hexagonal MnZnSe₂ (P-6m2) by DFT (PBE) → volume 24 Å³/atom
orthorhombic GaIn₄P₅ (Imm2), at 0.5 GPa by PBE0@PBE → calculated band gap 2.2 eV; vs lab value: Ga0.2In0.8P (alloy, F-43m) at ambient pressure: band gap 1.54 eV (single crystal, 300 K, direct, absorption)
hexagonal W₄Mo₃N₇ (P-6m2), P-6m2 order with 7% unlike pairs by PET-OMat-S (machine-learned potential) → formation energy -0.3 eV/atom
Li4AgCl5 (R-3m), -1% uniaxial strain along [11-20] by DFT-LDA → mean electron effective mass 0.64 m_e
monoclinic Na₃HF₂ (C2/m), -0.8% uniaxial strain along [100] by DFT (PBE) → mean electron effective mass 1.02 m_e
monoclinic Sn₃Ge₈Si₃ (Cm), +2.25% uniaxial strain along [001], other dimensions held by SevenNet-0 (machine-learned potential) → energy relative to the unstrained cell 2.905 meV/atom, uniaxial stress, positive in tension 1.621 GPa
Si clathrate VIII by SCC-DFTB (tight binding) → calculated smallest direct gap 2.731 eV; vs lab value: Si (phase not stated): smallest direct gap 3.4 eV (4.2 K, at the Γ point)
orthorhombic Cr₂PBr₂I (Pmm2) by DFT-LDA → net magnetic moment 1.0 μB/atom
hexagonal MgPb (P-6m2) by LDA+SOC → calculated band gap 0.0 eV
orthorhombic ZrCo₇Si₈ (Pmmm) by MACE-MPA-0 (machine-learned potential) (remark: doubtful: it relaxed to a cell whose proportions differ from the given one's by over 8%) → volume 12 Å³/atom
hexagonal LaCd₂ (P6/mmm) by DFT-LDA → formation energy -0.4 eV/atom
rhombohedral Mg₄CePtAg₂ (R-3m), -1.5% uniaxial strain along [11-20], other dimensions held by PET-OMat-S (machine-learned potential) → energy relative to the unstrained cell 2.459 meV/atom, uniaxial stress, positive in tension -2.320 GPa
monoclinic SnSi₂O₆ (C2), on the lattice of GeSi2O6 by rVV10 → hole mass (harmonic mean over directions) 2.484 m_e
rhombohedral Sc₃InAl₄N₈ (R-3m) by PET-MAD-S 1.6+D3(BJ) (machine-learned potential) (remark: without LO-TO splitting) → highest zone-center phonon frequency 741 cm-1
tetragonal GeSi₁₁ (P-4m2), +3.6% biaxial strain in the (001) plane by GFN1-xTB (tight binding) → calculated band gap 0.2 eV
MnAuSb (P4/nmm) by DFT-LDA → volume 19 Å³/atom; vs lab value: MnAuSb (F-43m): volume 21.58 Å³/atom (diffraction)